Computed values

| Compound | Symmetry | lab value | Functional | Result |
|---|---|---|---|---|
| Ca6OPt2 | P2_1/c | - | r2SCAN meta-GGA | density of electronic states at ε_F 0.32 per eV per atom |
| NaSi | C2/c | bulk modulus = 24 GPa (powder, Murnaghan equation of state) | r2SCAN meta-GGA | shear modulus μ 11.2 GPa; elastic modulus (E) 28.3 GPa; lateral contraction ratio ν 0.27; mass density 1.79 g cm⁻³; bulk modulus of elasticity 17.6 GPa; Ranganathan–Ostoja-Starzewski anisotropy index 2.1 |
| Hf2MnNi9 | P4/mmm | - | r2SCAN meta-GGA | plasma frequency 3.22 eV; Fermi-surface rms average of v_F 3.53 ×10⁵ m/s; product of resistivity and mean free path 20.3 ×10⁻¹⁶ Ω m²; ω_p,min 2.41 eV; max. plasma freq. 3.56 eV; resistivity scaling figure of merit ρλ for the best axis 16.6 ×10⁻¹⁶ Ω m² |
| P4Rb5 | C2/m | - | r²SCAN+rVV10 | electron density-of-states effective mass 3.6 m_0; effective density of states for electrons at T = 300 K 1.7e+20 cm^-3; E(next same-spin CB) − E(lowest CB) 0.87 eV; m_h 1.7 m_0; hole DOS mass m_dh 3.3 m_0; effective DOS N_v (T = 300 K) 1.5e+20 cm^-3 |